1. Yb$_2$AlSi$_2$ (P4/mbm, no. 127): r2SCAN meta-GGA calculated band gap 0.00 eV; vs measured: band gap = 0 eV (a metal, no gap)
2. La$_3$RhTe$_4$ (R3m, no. 160): DFT (PBE) calculated band gap 0.62 eV
3. (H3O)H2PO3 (P1): r2SCAN+rVV10 calculated band gap 7.08 eV
4. CsNiBr$_3$ (Pm$\bar{3}$m, no. 221): HSE06 hybrid DFT calculated band gap 2.34 eV
5. CsSr$_3$GeCl$_3$ (Pm$\bar{3}$m, no. 221): DD-r2SCANH with spin-orbit coupling calculated band gap 0.81 eV
6. Ba$_2$SiO$_3$S (Cmc2$_1$, no. 36): DFT (PBE) calculated band gap 3.54 eV
7. SrOsB (P4/mmm, no. 123): r2SCAN meta-GGA calculated band gap 0.00 eV
8. Li$_2$CdGeS$_4$ (Pmn2$_1$, no. 31): DD-r2SCANH with spin-orbit coupling calculated band gap 4.21 eV; vs measured: band gap = 3.15 eV
9. NaPO$_2$F$_2$ (Pnma, no. 62): PBE0 calculated band gap 7.94 eV
10. AgScSe$_2$ (R3m, no. 160): r2SCAN+rVV10 calculated band gap 1.10 eV
11. BaNb$_2$O$_6$ (P6$_3$/mcm, no. 193): HSE06 hybrid DFT calculated band gap 4.90 eV; vs measured: BaNb2O6 (C2221): band gap = 3.84 eV (powder, diffuse reflectance)
12. K$_2$LaBiTe$_4$ (P2/m, no. 10): HSE06+D3 calculated band gap 2.17 eV
13. Ba2CuNbO6 (Fm-3m): HSE06 hybrid DFT calculated band gap 2.01 eV
14. ZnFeRhO$_4$ (Imma, no. 74): r2SCAN+U calculated band gap 1.14 eV
15. elpasolite Cs$_2$NaLuCl$_6$: r2SCAN+rVV10 calculated band gap 5.94 eV
16. LiBN2H6 (C2): HSE06 hybrid DFT calculated band gap 5.19 eV